InGaS2 (P6_3mc, hexagonal), on the lattice of InGaSe2 by PBE+D3(BJ) -> shear modulus (Hill average) 10.97 GPa, Young's modulus (Hill average) 24.84 GPa, elastic constant C11 60.24 GPa, elastic constant C12 10.76 GPa, elastic constant C13 0.75 GPa
TaSnPt2Te8 (P2/m, monoclinic) by rev-vdW-DF2 -> formation energy -0.22 eV/atom
Mo4S4Se3Te (P3m1, trigonal) by PET-OMAD-S+D3(BJ) (machine-learned potential) -> shear modulus (Hill average) 46.45 GPa, Young's modulus (Hill average) 115.5 GPa, elastic constant C11 209.2 GPa, elastic constant C12 59.73 GPa, elastic constant C13 25.83 GPa, elastic constant C33 95.32 GPa
AgCu2Al (F-43m, cubic) by DFT (r2SCAN) -> density of states within about 0.2 eV of the Fermi level 0.252 states/eV per atom, mean Fermi velocity 12.97 10⁵ m/s
Ca3Pb (Pm-3m, cubic), +1.6% uniaxial strain along [001] by PET-OMAD-S (machine-learned potential) -> volume 31.5 Å³/atom
α-Si3N4, +2.4% biaxial strain in the (10-10) plane, other dimensions held by DFT (PBE) -> mean electron effective mass 0.39 m_e; vs experimental value: Si3N4 (amorphous): electron mass = 0.5 m_e (film, approximate value)
Zn4SSe3 (P-6m2) by SCAN -> theoretical band gap 0.99 eV
beta-quartz SiO2 by r2SCAN+D3(BJ) (remark: doubtful: it includes the strain energy of another functional's geometry) -> energy relative to the Cc structure -6.69 meV/atom
WGe2 (I4/mmm, tetragonal) by DFT (PBEsol) -> density of states within about 0.2 eV of the Fermi level 0.283 states/eV per atom, mean Fermi velocity 4.640 10⁵ m/s
beta-P4S5 by hybrid DFT (HSE06) -> theoretical smallest direct gap 3.271 eV
wurtzite CdSe by DFT (LDA) -> volume 27.8 Å³/atom; vs experimental value: volume = 28.05 Å³/atom (diffraction)
BaPbLaPO6 (F-43m, cubic), +3% biaxial strain in the (001) plane, other dimensions held by DFT (PBEsol) -> mean distance to the nearest neighbour 2.051 Å, shortest distance from P to its first shell of neighbours 1.730 Å, longest distance from P to its first shell of neighbours 1.776 Å
LuYAl2O6 (R32, rhombohedral) by rev-vdW-DF2 -> theoretical smallest direct gap 5.311 eV
ZnB2I8 (P-3m1, trigonal) by HSE06@PBE -> theoretical smallest direct gap 1.107 eV
Li2GeWO6 (R-3, rhombohedral) by DFT (LDA) -> theoretical band gap 2.67 eV
La5YO9 (R3, rhombohedral) by DFT (PBEsol) -> mean electron effective mass 1.25 m_e
Y2ZnO4 (R3m, rhombohedral), -1.5% biaxial strain in the (11-20) plane by PET-OMat-S (machine-learned potential) -> energy relative to the unstrained cell 2.876 meV/atom, mean in-plane stress, positive in tension -2.068 GPa
cubic HgF2 by DFT (LDA) -> Poisson's ratio (Hill average) 0.422
Rh (P6_3/mmc, hexagonal) by DFT (PBE) -> density of states within about 0.2 eV of the Fermi level 1.558 states/eV per atom
Ni2MnIn (Pm-3m) by DFT (PBE) -> formation energy -0.08 eV/atom; vs experimental value: Ni2MnIn (Fm-3m): formation enthalpy = -97.99 kJ/mol, or -0.2539 eV/atom (298 K, direct reaction calorimetry)
full-Heusler Co2FeAl by DFT (PBE) (remark: doubtful: it includes the strain energy of another functional's geometry) -> formation energy -0.36 eV/atom; vs experimental value: Co2FeAl (alloy, Pm-3m): formation enthalpy = -90 kJ/mol, or -0.2332 eV/atom (298 K, high-temperature direct synthesis calorimetry)
VTi2NbSi8 (Amm2) by PET-OMAD-S (machine-learned potential) -> lowest optical phonon at the zone centre (negative if imaginary) 133.1 cm⁻¹
MgPb2Zn3S6 (P4/mmm, tetragonal), on the lattice of MgPb2Sn3S6 by DFT (LDA) (remark: doubtful) -> density of states within about 0.4 eV of the Fermi level 0.194 states/eV per atom
Al2PSb (P4/mmm) by DFT (r2SCAN) -> volume 20.0 Å³/atom